Simulation summary

Formula & Symmetry & expt. & Method & V/N [Å3/atom] \\
\hline
SnAl$_4$Au$_3$Ac$_2$ & P$\bar{4}$m2 & - & DFT-r2SCAN & 22.4 \\
SnNi$_4$Hf & F$\bar{4}$3m & - & DFT-r2SCAN & 13.3 \\
Cs2TlBiCl6 & P21/c & - & r2SCAN+rVV10 & 35.2 \\
Al$_5$PtCa & P4/mmm & - & DFT-r2SCAN & 18.3 \\
ICl5 & Pm & - & r2SCAN+rVV10 & 31.5 \\
Ga$_3$IrRh$_2$Zr$_3$ & P$\bar{6}$2m & - & DFT-r2SCAN & 17.0 \\
RbCeTiS4 & P21/m & - & r2SCAN+rVV10 & 27.5 \\
TaNb3Ir4 & Pmma & - & DFT-r2SCAN & 15.9 \\
CoCu$_2$YSr$_2$O$_7$ & Fmmm & CoCu2YSr2O7 (Ima2): volume 12.93 Å³/atom (diffraction) & r2SCAN+U & 12.9 \\
Ca2Zn(PO4)2·2H2O & P-1 & - & DFT-r2SCAN & 9.7 \\
Cs2AgAuBr2Cl4 & I4/mmm & - & r2SCAN+rVV10 & 30.1 \\
UHSe$_2$ & R3m & - & r2SCAN+rVV10 & 20.7 \\